Within HSE03, a neutral Bi vacancy in a sheet of BiRhBr6 (32-atom cell) is found to have a calculated largest spacing between adjacent energy levels near the Fermi level of 1.794 eV, a calculated electronic gap between occupied and empty levels of 0.450 eV, a cell spin magnetic moment of 3 Bohr magnetons and a maximum local spin moment of 0.294 Bohr magnetons.
A neutral Cd vacancy (site 2 of 2) in MgBeCd2Te4 (space group Cm) (48-atom cell) was studied in HSE, where its calculated largest spacing between adjacent energy levels near the Fermi level equals 2.059 eV.
Within HSE, Zn$_{2}$Mo$_{3}$O$_{8}$ (space group No. 186) (remark: doubtful: a label or description may not fit the structure that was computed) is found to have a calculated largest spacing between adjacent energy levels near the Fermi level of 1.730 eV and a calculated electronic gap between occupied and empty levels of 1.730 eV. When Zn2Mo3O8 (P63mc) is measured, the band gap is 1.55 eV (single crystal, photoelectrochemical photocurrent spectrum).
RuCuAl (space group No. 216) was studied in HSE, where its calculated largest spacing between adjacent energy levels near the Fermi level equals 0.209 eV and its calculated electronic gap between occupied and empty levels equals 0.209 eV.
Within HSE, a 2D form of Sb$_{4}$STe$_{5}$ is found to have a calculated largest spacing between adjacent energy levels near the Fermi level of 1.088 eV and a calculated electronic gap between occupied and empty levels of 1.088 eV.
NaSnF$_{2}$Cl (space group No. 11) was studied in optPBE-vdW, where its calculated largest spacing between adjacent energy levels near the Fermi level equals 3.775 eV and its calculated electronic gap between occupied and empty levels equals 3.775 eV.
Within SG4, Pb substituting for Sr (6-fold site) in Sr2MoO5 (space group C2/m) (1 in 8) is found to have a calculated largest spacing between adjacent energy levels near the Fermi level of 2.733 eV and a calculated electronic gap between occupied and empty levels of 2.733 eV.
The point defect S$_{\mathrm{N}}$ in Sr$_{3}$NBi (space group No. 194) (1 in every 6 substituted) was studied in HSE, where its calculated largest spacing between adjacent energy levels near the Fermi level equals 0.811 eV and its calculated electronic gap between occupied and empty levels equals 0.000 eV. Experimentally, undoped Sr3NBi (Pm-3m) has a band gap of 0.89 eV (powder, diffuse reflectance).
Within DD-PBE0, the neutral point defect V$_{\mathrm{Yb}}$ in Yb$_{2}$RuH$_{6}$ (space group No. 225) (36-atom simulation cell) (remark: 4f levels left out; 4f moments left out) is found to have a calculated largest spacing between adjacent energy levels near the Fermi level of 2.034 eV, a calculated electronic gap between occupied and empty levels of 0.000 eV, a cell spin magnetic moment of 2 Bohr magnetons and a maximum local spin moment of 0.442 Bohr magnetons.
Within r²SCAN+D3(BJ), the point defect S$_{\mathrm{Cl}}$ (site 3 of 6) in iron trichloride (space group No. 1) (1 in every 24 substituted) is found to have a calculated largest spacing between adjacent energy levels near the Fermi level of 0.838 eV and a calculated electronic gap between occupied and empty levels of 0.838 eV.
Within PBEsol+D3(BJ), the point defect Sb$_{\mathrm{As}}$ (site 3 of 7) in In$_{4}$GaAl$_{2}$As$_{7}$ (space group No. 8) (1 in every 21 substituted) is found to have a calculated largest spacing between adjacent energy levels near the Fermi level of 0.216 eV and a calculated electronic gap between occupied and empty levels of 0.216 eV.
A neutral Sb vacancy in Cs4Cu2SbBi (space group Amm2) (32-atom cell) was studied in HSE (remark: doubtful: the moment doesn't fit the electron count, so bands are partly filled on this k-mesh), where its calculated largest spacing between adjacent energy levels near the Fermi level equals 0.825 eV, its calculated electronic gap between occupied and empty levels equals 0.000 eV, its cell spin magnetic moment equals 0.801 Bohr magnetons and its maximum local spin moment equals 0.028 Bohr magnetons.
AsS2 (space group P21) was studied in DD-PBE0, where its calculated largest spacing between adjacent energy levels near the Fermi level equals 2.067 eV and its calculated electronic gap between occupied and empty levels equals 2.067 eV.
The neutral point defect Zn$_{\mathrm{Tl}}$ in LiTlZnSe$_{2}$ (space group No. 12) (30-atom simulation cell) was studied in r²SCAN+rVV10, where its calculated largest spacing between adjacent energy levels near the Fermi level equals 1.110 eV and its calculated electronic gap between occupied and empty levels equals 0.000 eV.
ScAgSn$_{2}$Se$_{4}$ (space group No. 10) was studied in HSE, where its calculated largest spacing between adjacent energy levels near the Fermi level equals 0.691 eV and its calculated electronic gap between occupied and empty levels equals 0.691 eV.
WZ indium monophosphide was studied in HSE, where its calculated largest spacing between adjacent energy levels near the Fermi level equals 1.515 eV and its calculated electronic gap between occupied and empty levels equals 1.515 eV. As measured, InP (P63mc) has a band gap of 1.42 eV (nanostructure, 300 K, photoluminescence).
Within HISS, the neutral point defect He$_{\mathrm{i}}$ in Ba$_{2}$LuSbO$_{6}$ (space group No. 225) (40-atom simulation cell) is found to have a calculated largest spacing between adjacent energy levels near the Fermi level of 6.384 eV and a calculated electronic gap between occupied and empty levels of 6.384 eV.
The point defect Cd$_{\mathrm{In}}$ in H$_{2}$InAsO$_{5}$ (space group No. 2) (1 in every 4 substituted) was studied in HSE (remark: doubtful), where its calculated largest spacing between adjacent energy levels near the Fermi level equals 2.315 eV.
The neutral point defect P$_{\mathrm{Ga}}$ in GaAl$_{3}$PAs$_{3}$ (space group No. 25) (32-atom simulation cell) was studied in DSH (remark: doubtful), where its calculated largest spacing between adjacent energy levels near the Fermi level equals 0.708 eV.
thortveitite-type In2Ge2O7 (space group C2/m) was studied in DSH, where its calculated largest spacing between adjacent energy levels near the Fermi level equals 5.481 eV and its calculated electronic gap between occupied and empty levels equals 5.481 eV. In experiments on it, the band gap is 4.43 eV.
Within HSE, the neutral point defect Bi$_{\mathrm{i}}$ in Bi$_{2}$InSe$_{4}$I (space group No. 12) (24-atom simulation cell) is found to have a calculated largest spacing between adjacent energy levels near the Fermi level of 0.993 eV and a calculated electronic gap between occupied and empty levels of 0.000 eV.
Cs$_{2}$IrF$_{2}$Br$_{4}$ (space group No. 12) was studied in HSE (remark: doubtful), where its calculated largest spacing between adjacent energy levels near the Fermi level equals 1.699 eV.
ilmenite-type zinc tin trioxide (space group No. 148) was studied in r²SCANh, where its calculated largest spacing between adjacent energy levels near the Fermi level equals 3.209 eV and its calculated electronic gap between occupied and empty levels equals 3.209 eV. Measurements on it find a band gap of 3.7 eV (powder, optical absorption).
Within HLE16, Zn substituting for Al (site 2 of 2) in Sc3In3Al2N8 (space group P3m1) (1 in 4) is found to have a calculated largest spacing between adjacent energy levels near the Fermi level of 2.071 eV and a calculated electronic gap between occupied and empty levels of 0.000 eV.
In$_{2}$GaTeSe$_{2}$ (space group No. 156) was studied in MN15, where its calculated largest spacing between adjacent energy levels near the Fermi level equals 1.972 eV and its calculated electronic gap between occupied and empty levels equals 1.972 eV.
Within HSE, the neutral point defect S$_{\mathrm{Si}}$ in Cs$_{2}$SiS$_{3}$ (space group No. 12) (36-atom simulation cell) is found to have a calculated largest spacing between adjacent energy levels near the Fermi level of 2.145 eV and a calculated electronic gap between occupied and empty levels of 1.423 eV.
Mo substituting for S in GaS (space group R-3m) (1 in 14) was studied in HSE (remark: doubtful: the run may have ended in a false, metastable or unconverged electronic or spin state), where its calculated largest spacing between adjacent energy levels near the Fermi level equals 1.341 eV and its calculated electronic gap between occupied and empty levels equals 0.000 eV. Experiment gives GaS (3-layer polytype, R-3m) a band gap of 2.55 eV (film, room-temperature photoluminescence).
Within r²SCANh, the neutral point defect V$_{\mathrm{P}}$ (site 6 of 8) in InGa$_{2}$Al$_{5}$P$_{8}$ (space group No. 6) (32-atom simulation cell) (remark: doubtful) is found to have a calculated largest spacing between adjacent energy levels near the Fermi level of 0.691 eV, a cell spin magnetic moment of 0.500 Bohr magnetons and a maximum local spin moment of 0.077 Bohr magnetons.
Within r²SCAN, HfVBr$_{6}$ (space group No. 162) is found to have a calculated largest spacing between adjacent energy levels near the Fermi level of 1.060 eV and a calculated electronic gap between occupied and empty levels of 1.060 eV.
A neutral Sb-on-P antisite in In5GaP4Sb2 (space group C222) (24-atom cell) was studied in HSE12, where its calculated largest spacing between adjacent energy levels near the Fermi level equals 1.213 eV and its calculated electronic gap between occupied and empty levels equals 1.213 eV.
Within M05-2X, the point defect Al$_{\mathrm{B}}$ in In$_{4}$GaBAs$_{6}$ (space group No. 1) (1 in every 4 substituted) is found to have a calculated largest spacing between adjacent energy levels near the Fermi level of 2.827 eV and a calculated electronic gap between occupied and empty levels of 2.827 eV.
The point defect Sn$_{\mathrm{In}}$ in InGa$_{2}$AlAs$_{4}$ (space group No. 111) (1 in every 4 substituted) was studied in r²SCAN, where its calculated largest spacing between adjacent energy levels near the Fermi level equals 0.827 eV and its calculated electronic gap between occupied and empty levels equals 0.000 eV.